DFT results

Formula & Symmetry & System & expt. & Method & Remark & Result \\
\hline
CoSe & - & Te substituting for Se in a sheet, 1 in 18 & - & r2SCAN meta-GGA & - & lattice constant a 3.717 Å; height between the outermost atoms 3.287 Å; mean distance from the doped site to its 4 nearest neighbours 2.457 Å; change in area per atom 0.563 % \\
Zr$_8$C$_4$O$_3$ & C2/m & neutral V$_\text{O}$ (site 1 of 2), 30-atom cell & - & r2SCAN meta-GGA & - & density of states within about 0.4 eV of the Fermi level 0.326 states/eV per atom \\
Hf$_3$Rh$_2$CuGaAl$_2$ & Cm & Zn$_\text{Al}$, 1 in 6 & - & DFT (PBEsol) & doubtful: the average over energy may be far from the value at the Fermi level itself, and can even change the other way & density of states within about 0.4 eV of the Fermi level 0.395 states/eV per atom \\
Sr2MnO3Cl & P4/nmm & (100) surface, 5.8 Å film & - & DFT (PBEsol) & - & work function 3.07 eV \\
KFeCl$_4$ (001) surface & P2$_1$/c & 4.9 Å film & - & r2SCAN+rVV10 & - & net magnetic moment 0.83 μB/atom \\
RuFeP4 & P2/m & - & - & DFT (PBEsol) & doubtful: the gap is so narrow that the bands may be inverted & mean electron effective mass 1.20 m_e \\
Gd2S3-type Y$_2$O$_3$ (001) surface & - & 6.4 Å film & bulk Y2O3 (bixbyite, Ia-3): band gap = 5.5 eV & GW (G0W0 from PBE) & - & calculated band gap 5.37 eV \\
hexagonal BaBr$_2$ (10$\bar{1}$0) surface & - & 21.9 Å film & - & r2SCAN meta-GGA & - & surface energy 0.25 J/m2 \\
Pt2NiIn4 & R-3m & - & - & r2SCAN meta-GGA & - & calculated band gap 0.00 eV \\
CaGeO$_3$ (001) surface & C2/c & 8.0 Å film & - & HSE06 hybrid DFT & - & mean distance to the nearest neighbour 1.842 Å; distance between the film's outermost nuclei 6.938 Å; shortest distance between two atoms 1.687 Å \\
Hf$_2$ZrTaS$_8$ & Cm & N$_\text{S}$ (site 6 of 8), 1 in 16 & - & PET-OMat-S (machine-learned potential) & doubtful: it includes the strain energy of another functional's geometry & substitution energy 0.28 eV \\
W$_4$Mo$_2$C$_3$ (010) surface & Cm & 18.0 Å film & - & HSE06 hybrid DFT & - & work function 4.59 eV \\